Simulation summary

GGA-PBEsol predicts that the Ag-Cu-In compound AgCuIn₂ [Pmm2] has a DOS near EF (about ±0.2 eV) of 0.297 states/eV per atom, an average Fermi velocity of 9.657 10⁵ m/s, a GH of 15.44 GPa, an isotropic Young's modulus in the Voigt–Reuss–Hill (VRH) scheme of 43.42 GPa, an intraband plasma frequency ωp (isotropic average) of 7.248 eV and a product of resistivity and electron mean free path, averaged over directions of 10.91 10⁻¹⁶ Ω m².

revPBE predicts that cubic antiperovskite MgCNi₃ ((001) in-plane biaxial strain of -2.4%) has a DOS near EF (about ±0.2 eV) of 0.885 states/eV per atom, an elastic strain energy of 13.52 meV/atom and an average in-plane stress (tensile positive) of -8.871 GPa.

GGA-PBE gives L12 ScPt3 [Pm-3m] a DOS near EF (about ±0.2 eV) of 0.697 states/eV per atom and an average Fermi velocity of 3.804 10⁵ m/s.

GGA-PBE predicts that rocksalt niobium carbide [Fm-3m] has a DOS near EF (about ±0.2 eV) of 0.359 states/eV per atom, an average Fermi velocity of 8.228 10⁵ m/s, an intraband plasma frequency ωp (isotropic average) of 7.580 eV and a product of resistivity and electron mean free path, averaged over directions of 7.064 10⁻¹⁶ Ω m².

r²SCAN gives B2 YAu a DOS near EF (about ±0.2 eV) of 0.526 states/eV per atom, an average Fermi velocity of 6.905 10⁵ m/s, an intraband plasma frequency ωp (isotropic average) of 5.540 eV and a product of resistivity and electron mean free path, averaged over directions of 12.19 10⁻¹⁶ Ω m².

DFT-LDA gives the titanium tantalum niobium nitride TiTa₂NbN₄ [I-4m2] (at the lattice parameters of TiTa₂NbC₄) a DOS near EF (about ±0.2 eV) of 0.488 states/eV per atom.

r²SCAN gives L12 Ni₃Ge (remark: doubtful: the average over energy may be far from the value at the Fermi level itself, and can even change the other way) a DOS near EF (about ±0.2 eV) of 0.583 states/eV per atom.

GGA-PBEsol gives the lanthanum iridium silicide LaIrSi₃ [I4mm] ((001) in-plane biaxial strain of +1%) a DOS near EF (about ±0.2 eV) of 0.333 states/eV per atom, an intraband plasma frequency ωp (isotropic average) of 3.998 eV, an in-plane Drude plasma frequency of 4.008 eV, a bare c-axis plasma frequency ωp,c of 3.976 eV, a product of resistivity and electron mean free path, averaged over directions of 18.21 10⁻¹⁶ Ω m² and a resistivity–mean free path product in the basal plane of 18.51 10⁻¹⁶ Ω m².

MS2 predicts that rock-salt ZrN [Fm-3m] (at 2.5 GPa) has a DOS near EF (about ±0.2 eV) of 0.320 states/eV per atom and an average Fermi velocity of 10.51 10⁵ m/s.

GGA-PBE predicts that ZrTaCN [P4/mmm] has a DOS near EF (about ±0.2 eV) of 0.327 states/eV per atom and an average Fermi velocity of 8.705 10⁵ m/s.

RPBE gives AlB2-type ScB2 [P6/mmm] (at 6 GPa) a DOS near EF (about ±0.2 eV) of 0.296 states/eV per atom and an average Fermi velocity of 6.124 10⁵ m/s.

GGA-PBEsol gives Ti₂CAl MAX phase [P6₃/mmc] a DOS near EF (about ±0.2 eV) of 0.341 states/eV per atom.

GGA-PBEsol gives hcp hafnium [P6₃/mmc] (under an applied pressure of 1.5 GPa) a DOS near EF (about ±0.2 eV) of 0.789 states/eV per atom, an average Fermi velocity of 3.533 10⁵ m/s, a GH of 56.46 GPa, an isotropic Young's modulus in the Voigt–Reuss–Hill (VRH) scheme of 146.4 GPa, a C11 of 196.4 GPa and a C12 of 80.51 GPa. Measurements on Hf (P63/mmc) at ambient pressure find a shear modulus of 54.7 GPa (298 K, ultrasonic interferometry), a Young's modulus of 141 GPa (97.0 wt% Hf, 2.8 wt% Zr), a C11 of 181.1 GPa (single crystal, 298 K) and a C12 of 77.2 GPa (single crystal, 298 K).

RPBE gives bct tin [I4/mmm] a DOS near EF (about ±0.2 eV) of 0.548 states/eV per atom, an average Fermi velocity of 14.81 10⁵ m/s, a GH of 4.59 GPa, an isotropic Young's modulus in the Voigt–Reuss–Hill (VRH) scheme of 13.19 GPa, a C11 of 45.73 GPa and a C12 of 32.66 GPa. Measurements on Sn (I41/amd) find a shear modulus of 18 GPa (cast) and a Young's modulus of 53.94 GPa (polycrystal, 298 K).

GGA-PBEsol gives AlB2-type NbB2 [P6/mmm] (-1% uniaxial strain along [11-20]) a DOS near EF (about ±0.2 eV) of 0.342 states/eV per atom, an average Fermi velocity of 8.232 10⁵ m/s, an intraband plasma frequency ωp (isotropic average) of 8.584 eV, a product of resistivity and electron mean free path, averaged over directions of 6.002 10⁻¹⁶ Ω m², an elastic strain energy of 1.527 meV/atom and a σ (uniaxial, tension positive) of -5.437 GPa.

SCAN predicts that ThCr2Si2-type BaRh₂As₂ [I4/mmm] has a DOS near EF (about ±0.2 eV) of 0.617 states/eV per atom.